Computed values

Task: estimate the r2SCAN result for the FeCr2S4 (010) surface (C2/m) (7.8 Å slab) (remark: doubtful: the cell isn't fully relaxed).
Answer: surface energy γ -0.18 J/m2

Task: estimate the PBEsol result for the Ta8Au (110) surface (I4/mmm) (13.6 Å slab).
Answer: average DOS within approximately ±0.2 eV of the Fermi level 0.960 states/eV per atom

Task: estimate the r2SCAN result for a (010) surface slab of LaRu2B2 (~9 Å thick, outermost La replaced by Y).
Answer: workfunction 4.19 eV

Q: What does rVV10 give for TaNb2Se3 (R32)?
A: The average volume per atom is 18.7 Å³/atom.

Task: estimate the PBEsol result for a neutral vacant In site (site 3 of 3) in In3AlN3As (Pm) (supercell size: 32 atoms, reference: pure elements).
Answer: formation energy E_f 1.56 eV

Q: What does rVV10 give for an atomically thin sheet of NiO2 (P63mc) (2 ML)?
A: The cleavage energy Ecl is 0.46 J/m2.

Q: What does r2SCAN+SOC give for Hg on the Zn site in Zr3Pt2PdZn3 (P31m) (substitution level 1/9)?
A: The average DOS within approximately ±0.4 eV of the Fermi level is 0.569 states/eV per atom.

Q: What does TM give for LaPd (P21/m)?
A: The average DOS within approximately ±0.4 eV of the Fermi level is 0.802 states/eV per atom.

Q: What does HISS give for m-LaVO4?
A: The theoretical largest eigenvalue gap in the neighborhood of the Fermi level is 6.104 eV and the theoretical HOMO-LUMO gap is 6.104 eV.
In experiments on it, the optical gap is 3.4 eV (roughly, from a Tauc plot that assumes an indirect gap, at room temperature, by diffuse reflectance, on a polycrystal).

Q: What does rev-vdW-DF2 give for a neutral vacant Sc site (5-fold site) in Sc8P3Te3S (R-3m) (supercell size: 30 atoms, reference: pure elements) (remark: doubtful: it includes the strain energy of another functional's geometry)?
A: The formation energy E_f is 2.23 eV.

Task: estimate the PBEsol result for a neutral vacant As site in Ti2NAs (P63/mmc) (supercell of 32 atoms).
Answer: average DOS within approximately ±0.4 eV of the Fermi level 0.472 states/eV per atom

Task: estimate the HISS result for SrZn2F6 (C2/m) (remark: doubtful).
Answer: harmonic average of the effective mass of holes over crystal directions 3.817 mₑ

Task: estimate the HSE06 result for the NaYTl2Cl6 (11-20) surface (R-3) (11.3 Å slab).
Answer: theoretical Eg 4.77 eV

Q: What does HSE06 give for the Ti3Al (10-11) surface (P63/mmc) (16.8 Å slab)?
A: The theoretical Eg is 0.00 eV.
Experimentally, bulk Ti3Al (P63/mmc) has a band gap of 0 eV (metallic, no gap).

Q: What does r2SCAN give for K on the Rb site in RbGaCr2O8 (C2/m) (substitution level 1/4)?
A: The substitution energy is 0.10 eV.

Task: estimate the HISS result for the Hf4Ru5Sn (101) surface (P4/mmm) (9.5 Å slab).
Answer: average DOS within approximately ±0.2 eV of the Fermi level 0.231 states/eV per atom

Q: What does PBEsol give for Ni2Ge3O8 (C2/m)?
A: The average volume per atom is 10.1 Å³/atom.

Q: What does LDA give for Lu substituting for Pd in PdSe2 (Pa-3) (1 in 8)?
A: The average DOS within approximately ±0.4 eV of the Fermi level is 0.572 states/eV per atom.

Task: estimate the MS-PBEl result for the (100) surface of BaIr2BAs (I4mm) (11.9 Å film).
Answer: workfunction 3.54 eV

Task: estimate the HSE12s result for ordered AlSb0.75P0.25 (Imma).
Answer: theoretical Eg 1.24 eV

Task: estimate the r2SCAN+SOC result for Ti2Ga5 (P4/mbm).
Answer: average DOS within approximately ±0.4 eV of the Fermi level 0.518 states/eV per atom

Task: estimate the AM05 result for Sc on the Nb site in rhombohedral KNbO3 (substitution level 1/7) (remark: doubtful: it includes the strain energy of another functional's geometry).
Answer: substitution energy 2.35 eV

Task: estimate the rev-vdW-DF2 result for a neutral Pd vacancy in NbPd4 (I4/m) (40-atom cell, Nb-rich) (remark: doubtful: it includes the strain energy of another functional's geometry).
Answer: formation energy E_f 1.38 eV

Task: estimate the LDA result for the LiCaSb (001) surface (Pnma) (16.4 Å slab).
Answer: surface energy γ 0.87 J/m2

Q: What does r2SCAN give for a neutral Al-on-Pt antisite in BaPtAl2 (Cmcm) (32-atom cell, from the pure elements)?
A: The formation energy E_f is 2.48 eV.

Q: What does PBEsol give for a (11-20) film of ScTlGeCl6 (about 10 Å thick (on the ordered crystal's own axes), with F for the outermost Cl)?
A: The ionization potential (IP) is 6.42 eV.

Q: What does HSE06 give for ordered FeSbSe0.5S0.5 (P-1)?
A: The mixing energy relative to FeSbSe and FeSbS in the P21/c structure is 10.64 meV per atom.

Q: What does HSE06 give for Ba5In4S7Te4 (Imm2)?
A: The a is 4.397 angstrom, the unit cell dimension b is 39.48 angstrom and the c lattice constant is 7.428 angstrom.
Measurements on it find a = 4.376, b = 39.11, c = 7.345 Å (293 K, diffraction, on the paper's own axes).

Q: What does SG4 give for Ni on the Al site (3-fold site) in RhAl3 (P63/mmc) (substitution level 1/24)?
A: The average DOS within approximately ±0.4 eV of the Fermi level is 0.228 states/eV per atom.

Q: What does r2SCAN+D3(BJ)-ATM+SOC give for CaMgAg4Au (I-4m2)?
A: The theoretical Eg is 0.00 eV.

Task: estimate the PBEsol+DMFT result for the Fe2Rh6B (111) surface (Fm-3m) (13.4 Å slab).
Answer: theoretical Eg 0.00 eV

Q: What does r2SCAN give for In on the Sn site (site 3 of 3) in ordered SnSSe0.75Te0.25 (Cm) (substitution level 1/8)?
A: The theoretical largest eigenvalue gap in the neighborhood of the Fermi level is 0.331 eV and the theoretical HOMO-LUMO gap is 0.000 eV.